First-principles data

Within PBEsol, ZnGeN₂ in R3m, #160 (-1.6% biaxial strain in the (0001) plane) is found to have a strain normal to the (0001) plane of 0.869 %.
MnLiC₂O₆ in R32, #155 was studied in PBE, where its volume equals 10.1 Å³/atom.
Experimentally, unstrained HfBaN2 (P4/nmm) has a band gap of 2.17 eV (polycrystal, optical absorption edge). HfBaN₂ in R3m, #160 (+2.4% biaxial strain in the (0001) plane) was studied in PW91, where its calculated band gap equals 1.43 eV.
Ag2NiSn in Pm was studied in PBE, where its formation energy equals 0.03 eV/atom.
A sheet of NbSe₂ (+1.5% uniaxial strain in its plane, at right angles to a shortest lattice vector, other dimensions held) was studied in GFN1-xTB (tight binding) (remark: without LO-TO splitting), where its highest zone-center phonon frequency equals 260 cm-1.
Within MACE-MPA-0 (machine-learned potential), ordered In₀.₇₅Ga₀.₂₅P in P-43m, #215 (remark: without LO-TO splitting) is found to have a highest zone-center phonon frequency of 320 cm-1.
ordered Si₀.₆₂₅Ge₀.₃₇₅ in P-43m, #215 (at 1.5 GPa) was studied in GFN1-xTB (tight binding), where its lowest optical phonon at the zone centre (negative if imaginary) equals 73.91 cm⁻¹.
Within PBE, La₄SbBi₃ in Pm-3m, #221 is found to have a bulk modulus of 46 GPa.
Within PBE+D3(BJ), TaHfSe4 in P2/m (+1.5% shear strain between [010] and [001]) is found to have a density of states within about 0.2 eV of the Fermi level of 0.353 states/eV per atom, an energy relative to the unstrained cell of 0.830 meV/atom and a shear stress of 0.808 GPa.
When MgSiO3 (enstatite, Pbca) is measured, the formation enthalpy is -1545.6 kJ/mol (298.15 K). Within MACE-MPA-0 (machine-learned potential), MgSiO₃ in C2/m, #12 is found to have a formation energy of -2.73 eV/atom.
ZnHg₂Te₃ in Imm2, #44 (+0.75% biaxial strain in the (010) plane) was studied in PET-OMAD-S+D3(BJ) (machine-learned potential), where its volume equals 31.3 Å³/atom.
ordered Al₀.₅Ga₀.₅As in P-4m2, #115 (on the lattice of AlGaP2) was studied in TASK, where its hole mass (harmonic mean over directions) equals 0.250 m_e.
Ni₃FeB₂ in Fmm2, #42 (+0.75% biaxial strain in the (100) plane) was studied in PET-OMat-S (machine-learned potential), where its energy relative to the unstrained cell equals 1.290 meV/atom and its mean in-plane stress, positive in tension equals 3.057 GPa.
MoZrCN in P-3m1, #164 (+3% biaxial strain in the (0001) plane) was studied in PET-MAD-S 1.6 (machine-learned potential), where its volume equals 12.2 Å³/atom.
ordered Ge₀.₈₇₅Si₀.₁₂₅ in P3m1, #156 was studied in r2SCAN, where its lowest optical phonon at the zone centre (negative if imaginary) equals 54.13 cm⁻¹.
Within PBE, CoFeNbSi in F-43m, #216 (+3% uniaxial strain along [110]) is found to have a net magnetic moment of 0.49 μB/atom.
TaO₂ in I4₁/amd, #141 was studied in r2SCAN, where its formation energy equals -2.80 eV/atom.
As measured, SnBaO3 (Pm-3m) has a volume of 13.87 Å³/atom (diffraction). Within PET-OMAD-S (machine-learned potential), cubic SnBaO₃ in Pm-3m, #221 is found to have a volume of 14.0 Å³/atom.
Within PW91, SiPI in Ima2, #46 is found to have a calculated smallest direct gap of 0.819 eV.
Experimentally, RuB2 (Pmmn) has a = 2.867 Å (Quoted from Roof and Kempter, on the paper's own axes). Experimentally, unstrained RuB2 (Pmmn) has a density of 7.567 g/cm³ (X-ray). Within r2SCAN, RuB2 in Pmmn (+1.6% biaxial strain in the (001) plane) is found to have a lattice constant a of 2.917 Å, a lattice constant b of 4.715 Å, a lattice constant c of 4.011 Å, a density of 7.386 g/cm³, a mean distance to the nearest neighbour of 1.962 Å and a shortest distance from Ru to its first shell of neighbours of 2.154 Å.
Experimentally, Mn3PdN (Pm-3m) has a volume of 12.60 Å³/atom (diffraction). Within r2SCAN, antiperovskite Mn3PdN in Pm-3m (remark: not the ground state; doubtful) is found to have a volume of 12.8 Å³/atom.
ZrTiN2Cl2 in Pmm2 was studied in B3LYP, where its calculated band gap equals 2.44 eV.
Within LDA, In₂Mn₃Re₃C₂ in P4mm, #99 (remark: not the ground state; doubtful: it includes the strain energy of another functional's geometry) is found to have a formation energy of 0.27 eV/atom.
ordered Ba₀.₅Sr₀.₅Cu₂O₂ in I-4m2, #119 was studied in PBEsol, where its lattice constant a equals 5.580 Å, its lattice constant c equals 9.894 Å, its density equals 5.856 g/cm³ and its mean distance to the nearest neighbour equals 1.968 Å.